Formula & Symmetry & Case & lab value & Method & Remark & Cell volume per atom [Å3/atom] \\
\hline
tetragonal AgLi$_4$Br$_5$ & I4/mmm, tetragonal & under 1 GPa pressure & - & DFT (PBE) & - & 21.5 \\
α-MgH$_2$ & - & under 16 GPa pressure & MgH2 (P42/mnm) at ambient pressure: volume = 10.27 Å³/atom (diffraction) & CHGNet 0.3.0 (machine-learned potential) & - & 8.2 \\
hexagonal AlN & P6$_3$/mmc, hexagonal & uniaxial [11$\bar{2}$0] strain of -0.75% & unstrained AlN (P63mc): volume = 10.43 Å³/atom (diffraction) & DFT (PBE) & - & 8.6 \\
In3Te4 & Fd-3m & - & - & DFT (r2SCAN) & - & 34.5 \\
half-Heusler PtHfGe & - & - & - & DFT (PBEsol) & - & 19.0 \\
trigonal Mo$_2$W$_3$HfN$_6$ & P$\bar{3}$m1, trigonal & under 16 GPa pressure & - & RPBE & - & 10.1 \\
cubic AlCoMnSi & F$\bar{4}$3m, cubic & uniaxial [111] strain of -0.75% & - & vdW-DF-C09 & - & 11.0 \\
orthorhombic GaIn$_2$Sb$_3$ & Imm2, orthorhombic & - & - & DFT (PBE) & - & 34.7 \\
hexagonal La2O3 & P-3m1 & - & La2O3 (Ia-3): volume = 18.62 Å³/atom (diffraction) & DFT (PBEsol) & - & 15.9 \\
trigonal HgPbS$_2$ & P3m1, trigonal & - & - & DFT (LDA) & - & 28.5 \\
orthorhombic Al$_2$AsPO$_8$ & P222, orthorhombic & - & - & PBE+D3(BJ) & - & 14.6 \\
rhombohedral ordered Sc$_{0.75}$In$_{0.25}$N & R$\bar{3}$m, rhombohedral & under 15 GPa pressure & - & PET-OMAD-S (machine-learned potential) & - & 10.7 \\
rhombohedral ordered Zr$_{0.5}$Ti$_{0.5}$O$_2$ & R$\bar{3}$m, rhombohedral & under 3 GPa pressure & - & PET-OMAD-S (machine-learned potential) & - & 9.8 \\
orthorhombic TaLaCa$_2$O$_6$ & Pmm2, orthorhombic & - & - & SevenNet-0 (machine-learned potential) & - & 17.6 \\
orthorhombic GeHf$_2$O$_6$ & C222, orthorhombic & under 2 GPa pressure & - & SevenNet-0 (machine-learned potential) & - & 21.6 \\
rock-salt TiN & - & - & volume = 9.49 Å³/atom (diffraction) & rev-vdW-DF2 & - & 9.5 \\
hcp Pt & P63/mmc & - & Pt (Fm-3m): volume = 15.08 Å³/atom (diffraction) & GFN1-xTB (tight binding) & doubtful: it relaxed to a cell whose proportions differ from the given one's by over 8% & 17.7 \\
tetragonal Mn$_2$Ba$_5$SbO$_{10}$ & I4/mmm, tetragonal & - & - & PBE+U & - & 16.5 \\
trigonal Al$_2$PBi & P3m1, trigonal & (11$\bar{2}$0) plane strained biaxially by +2.4% & - & DFT (r2SCAN) & - & 26.9 \\
tetragonal HgCu$_2$SiSe$_4$ & I$\bar{4}$, tetragonal & (001) plane strained biaxially by -0.8% & - & DFT (PBE) & - & 23.2 \\
monoclinic NiCo$_3$Si$_8$ & C2/m, monoclinic & uniaxial [001] strain of -3.6% & - & GFN1-xTB (tight binding) & - & 13.8 \\
hexagonal In$_2$SbI & P6$_3$mc, hexagonal & - & - & PBE+D3(BJ) & - & 40.1 \\
hexagonal AlB$_3$N$_4$ & P$\bar{6}$m2, hexagonal & - & - & PBE+D3(BJ) & - & 10.7 \\
rhombohedral Al$_2$Cd$_4$AgIr & R3m, rhombohedral & under 15 GPa pressure & - & DFT (PBEsol) & - & 15.7 \\
trigonal TaC & P3m1, trigonal & under 8 GPa pressure & TaC (Fm-3m) at ambient pressure: volume = 11.04 Å³/atom (diffraction) & DFT (PBEsol) & - & 13.3 \\
monoclinic W$_2$NiAgO$_8$ & C2/c, monoclinic & - & - & PBE+U & - & 12.1 \\
tetragonal Ag$_2$Sc & I4/mmm, tetragonal & - & - & DFT (PBE) & - & 19.0 \\
rhombohedral SnCdSb$_2$ & R3m, rhombohedral & uniaxial [1$\bar{1}$00] strain of +0.75% & - & MACE-MPA-0 (machine-learned potential) & - & 36.0 \\
c-BP & - & (001) plane strained biaxially by +2.25% & unstrained BP (F-43m): volume = 11.77 Å³/atom (diffraction) & DFT (PBEsol) & - & 12.2 \\
Pb2Al & I4/mmm & - & - & DFT (LDA) & - & 25.6 \\
cubic ordered SrHf$_{0.5}$Ti$_{0.5}$O$_3$ & Fm$\bar{3}$m, cubic & uniaxial [001] strain of -2.4% & - & DFT (PBE) & - & 13.1 \\
CdO & F-43m & - & CdO (Fm-3m): volume = 12.94 Å³/atom (diffraction) & DFT (PBE) & - & 17.1 \\